DFT results

crystal  symmetry  case  functional  remark  result  observed
ordered Hf0.5Ti0.5Si2  #38  neutral vacant Si site (site 3 of 4), 30-atom host supercell, chemical potentials taken from the elemental phases  GGA-PBEsol  -  formation energy 1.6 eV  -
In2GaAs2Sb  Imm2  (100) surface, 8.6 Å film  HSEsol  -  conduction band minimum below the vacuum level 3.7 eV  -
Ba2TiTaO6  P4/mmm  -  GGA-PBEsol  -  mean density of states in a window of roughly ±0.4 eV centred on E_F 0.212 states/eV per atom  -
Li2SiO3  #36  -  r²SCAN  -  volume per atom 10 Å3/atom  volume 9.83 Å³/atom (298 K, diffraction)
HfO2  -  thin film exposing the (100) face, roughly 9 Å in thickness, outermost Hf sites occupied by Zr  GGA-PBEsol  -  ionisation energy 5.0 eV  -
Ru2NbTi  #123  Au dopant on a Ru site, 1/16 substitution  GGA-PBEsol  doubtful: the result may have an error that comes from the set-up or the analysis  doped-site bond distance d_avg, averaged over the 8 nearest neighbours 2.728 angstrom  -
Sn2InAg7Au2  #38  -  r²SCAN  doubtful: it includes the strain energy of another functional's geometry  heat of formation 0.1 eV atom⁻¹  -
TaGe2  #180  -  r²SCAN  -  theoretical band-gap energy 0.0 eV  band gap 0 eV (C40, a metal, no gap)
AlN  -  2D slab  HSE  -  ionisation energy 6.1 eV  -
Sc3BiSe2TeS3  -  2D slab  PBEsol0  doubtful  ionisation energy 7.0 eV  -
Ti2NbCN2  Immm  -  SevenNet-0 (machine-learned potential)  -  G_VRH 137.3 GPa; Young's modulus E in the Hill approximation 356.8 GPa  -
GeS  -  2D slab  r2SCAN+rVV10  -  ionisation energy 5.3 eV  -
W2Te3S  -  sheet  r²SCAN  -  ionisation energy 4.9 eV  -
FeCoB  Ima2  (010) surface, 5.0 Å film  GGA-PBE  -  mean density of states in a window of roughly ±0.2 eV centred on E_F 0.857 states/eV per atom; spin polarisation in the vicinity of the Fermi level -42.31 %; largest local magnetic moment (spin contribution) 2.773 Bohr magnetons  -
M'-YTaO4  P2/c  (010) surface, 5.5 Å film  GGA-PBE  -  specific surface energy 0.5 J m-2  -
Nb2Ti2C3N  #139  -  LDA  -  mean density of states in a window of roughly ±0.4 eV centred on E_F 0.326 states/eV per atom; mixing energy relative to TiNbN2 and TiNbC2 in the P4/mmm structure -34.16 meV/atom  -
ScBi2FeO6  R3  neutral Bi vacancy (site 2 of 2), 30-atom cell  r²SCAN  -  theoretical width of the largest electronic gap close to E_F 0.933 eV; theoretical energy gap between occupied and unoccupied states 0.000 eV  -
monoclinic ZrO2  P21/c  (001) surface, 5.3 Å film  LDA  -  ionisation energy 7.4 eV  -
TaNaCs2S4  #70  -  MACE-MPA-0 (machine-learned potential)  -  heat of formation -1.3 eV atom⁻¹  -
ordered Ta0.5Nb0.5B(010) slab  #38  9.8 Å thick film  GGA-PBEsol  -  specific surface energy 4.4 J m-2  -
TiMoGeSi3  C2  -  GGA-PBEsol  -  shortest interatomic contact 2.496 angstrom  -
ordered Fe2As0.5P0.5  #99  Sn dopant on an As site, 1/4 substitution  GGA-PBE  not the ground state; doubtful: the average over energy may be far from the value at the Fermi level itself, and can even change the other way  spin polarisation in the vicinity of the Fermi level -58.01 %  -
VTa3O10  #38  Mo dopant on a Ta site (site 3 of 3), 1/9 substitution  GGA-PBEsol  -  energy of substitution 2.6 eV  -
ordered AlSeCl0.5Br0.5  #25  -1.2% biaxial strain in the (001) plane, indexed on the ordered cell  HSEsol  -  theoretical width of the largest electronic gap close to E_F 1.820 eV; theoretical energy gap between occupied and unoccupied states 1.820 eV  -
Zn5MgS3Te3  #157  -  PET-OMAD-S (machine-learned potential)  -  volume per atom 24 Å3/atom  -
Cd2CaAs2(11-20) slab  #164  8.7 Å thick film  WC  -  conduction band minimum below the vacuum level 3.6 eV  -
AlCuH4(100) slab  #65  5.9 Å thick film  WC  -  theoretical band-gap energy 0.6 eV  -
Li4TaBiNb2O12  R3  -  SevenNet-0 (machine-learned potential)  -  volume per atom 11 Å3/atom  -
Au4N3BrCl2  #5  -  SCAN  doubtful: it includes the strain energy of another functional's geometry  mixing energy relative to Au4N3Cl3 and Au4N3Br3 in the C2 structure -8.744 meV/atom  -
ordered Si0.5Ge0.5  #8  In dopant on a Si site (site 4 of 5), 1/15 substitution  rSCAN  doubtful: it includes the strain energy of another functional's geometry  energy of substitution 0.9 eV  -
ordered Hf0.5Ti0.5Si(010) slab  #11  7.4 Å thick film  GGA-PBE  -  specific surface energy 1.8 J m-2  -
CuRbO  #139  N dopant on an O site, dopant: N, 25%  mBJ  -  net magnetic moment of the simulation cell (spin only) 1 Bohr magnetons; largest local magnetic moment (spin contribution) 0.468 Bohr magnetons  -